Computed values

| Compound | Symmetry | Case | Theory | Remark | Result | measured |
|---|---|---|---|---|---|---|
| Na$_2$SnGeBr$_6$ | R3 | - | PET-MAD-S 1.6 (machine-learned potential) | - | formation energy -1.2 eV per atom | - |
| NaTe | P6$_3$/mmc | - | PBEsol+D3 | - | density of states within about 0.4 eV of the Fermi level 0.423 states/eV per atom | - |
| AlAu$_2$Cu$_9$ | P$\bar{3}$m1 | - | BLYP | - | computed band gap 0.0 eV | - |
| MoBiAs | C2/m | - | HSE06 | - | volume 23 Å³ per atom | - |
| SrCuSb | P-6m2 | - | TM | - | formation energy -0.7 eV per atom | - |
| ZrSe$_2$Br$_2$ | C2/m | -1.2% biaxial strain in the (001) plane | rVV10 | - | volume 27 Å³ per atom | - |
| CuNb2S5O | P1 | +3% uniaxial strain along [010] | r2SCAN | - | density of states within about 0.2 eV of the Fermi level 0.289 states/eV per atom; energy relative to the unstrained cell 3.076 meV/atom; uniaxial stress, positive in tension 1.523 GPa | - |
| Ca$_3$InO | Pm$\bar{3}$m | - | SevenNet-0 (machine-learned potential) | - | volume 23 Å³ per atom | - |
| Sr$_2$Ni$_2$In$_3$Sn$_3$ | C2 | - | MACE-MPA-0 (machine-learned potential) | - | bulk modulus 53 GPa | - |
| MgSbSe$_2$I | C2/m | -0.8% uniaxial strain along [100] | PBEsol | - | static dielectric constant 28 | - |
| LaWN$_3$ | Pmc2$_1$ | - | PET-MAD-S 1.6 (machine-learned potential) | - | volume 13 Å³ per atom | - |
| Pt$_2$NiZn | Cmmm | - | rSCAN | - | volume 14 Å³ per atom | - |
| ZnCdSSe | Cm | at 1 GPa | PBEsol | - | computed smallest direct gap 1.062 eV | Cd0.5Zn0.5S0.5Se0.5 (wurtzite, P63mc): band gap = 2.43 eV (film, 300 K, optical transmission) |
| chalcopyrite CuInS$_2$ | - | - | PBEsol0 | - | computed smallest direct gap 1.780 eV | band gap = 1.57 eV |
| CsRbLi$_2$Te$_2$ | P4mm | - | PET-OMat-S (machine-learned potential) | without LO-TO splitting | highest zone-center phonon 300 cm⁻¹ | - |
| Sc$_2$S | P6$_3$mc | - | r2SCAN | - | resistivity times mean free path, ρλ (along c) 23.63 10⁻¹⁶ Ω m² | - |
| Au$_3$Ag$_2$ | C2/m | -2.4% biaxial strain in the (001) plane | SevenNet-l3i5 (machine-learned potential) | - | lowest optical phonon at the zone centre (negative if imaginary) 49.05 cm⁻¹ | - |
| LaYFe$_2$Ge$_2$Si$_4$ | Amm2 | - | r2SCAN | - | density of states within about 0.2 eV of the Fermi level 0.412 states/eV per atom | - |
| SrCuAg | P$\bar{6}$m2 | - | PET-OMat-S (machine-learned potential) | - | formation energy -0.2 eV per atom | - |
| LuNiSiN | P4/nmm | - | PBEsol | without LO-TO splitting | highest zone-center phonon 848 cm⁻¹ | - |
| Ga$_3$P$_2$Sb | I$\bar{4}$m2 | +0.8% biaxial strain in the (001) plane | r2SCAN | - | mean lattice thermal conductivity at 300 K 27.52 W/(m K); lattice thermal conductivity across the c axis at 300 K 31.41 W/(m K); mean lattice thermal conductivity at 300 K with a single isotope of each element 28.55 W/(m K) | - |
| ScYAl$_2$N$_4$ | P2/m | - | PBEsol | - | hole mass (harmonic mean over directions) 0.459 m_e; shear modulus (Hill average) 128.9 GPa; Young's modulus (Hill average) 322.0 GPa; Poisson's ratio (Hill average) 0.249; longitudinal speed of sound in a polycrystal 8.964 km/s | - |
| CoSn$_2$ | I4/mcm | +3% uniaxial strain along [110] | PBEsol | - | density of states within about 0.2 eV of the Fermi level 0.495 states/eV per atom; energy relative to the unstrained cell 8.949 meV/atom; uniaxial stress, positive in tension 5.275 GPa | - |
| Ta$_2$PdSi$_2$ | Immm | - | r2SCAN | - | lowest optical phonon at the zone centre (negative if imaginary) 76.91 cm⁻¹ | - |